[r²SCAN] NaInO₂ in P6₃/mmc: volume = 12.5 Å³ per atom
[HSE] CaSnN₂ in I4̄2d: computed min. direct gap = 2.399 eV; vs observed: CaSnN2 (R-3m): band gap 2.3 eV (UV-vis diffuse reflectance)